DFT results

Within PBEsol, Ti2NbMoS8 (C2/m) (-1% biaxial strain in the (100) plane) is found to have a density of states within about 0.4 eV of the Fermi level of 0.478 states/eV per atom, an energy relative to the unstrained cell of 1.576 meV/atom and a mean in-plane stress, positive in tension of -1.171 GPa.
1T-FeI₂ (-1% [112̄0] uniaxial strain) was studied in rev-vdW-DF2, where its density of states within about 0.4 eV of the Fermi level equals 1.059 states/eV per atom, its largest spin moment on one atom equals 3.336 μB, its energy relative to the unstrained cell equals 0.442 meV/atom and its uniaxial stress, positive in tension equals -0.531 GPa. In the lab, unstrained FeI2 (P-3m1) shows an ordered moment of 3.7 μB (for Fe).
Within optB86b-vdW, η-MgZn₂ (No. 194) (remark: doubtful) is found to have a density of states within about 0.4 eV of the Fermi level of 0.270 states/eV per atom.
Within PBEsol, Tl₂Pb₂CuO₆ (No. 139) is found to have a density of states within about 0.4 eV of the Fermi level of 0.093 states/eV per atom.
δ-MoN (No. 186) (optimized at 10 GPa from an initial P63mc cell) was studied in PBE, where its density of states within about 0.4 eV of the Fermi level equals 0.403 states/eV per atom and its enthalpy relative to the NiAs type structure equals -10.29 meV/atom.
SbBN2 (Amm2) was studied in rVV10, where its density of states within about 0.4 eV of the Fermi level equals 0.401 states/eV per atom.
CaZn₉Co₂ (No. 191) was studied in PBE, where its density of states within about 0.4 eV of the Fermi level equals 0.565 states/eV per atom.
LiCuMn₄S₈ (No. 216) (at the lattice parameters of LiCuTi₄S₈) was studied in PBE (remark: doubtful), where its density of states within about 0.4 eV of the Fermi level equals 0.562 states/eV per atom and its spin polarisation near the Fermi level equals -9.19 %.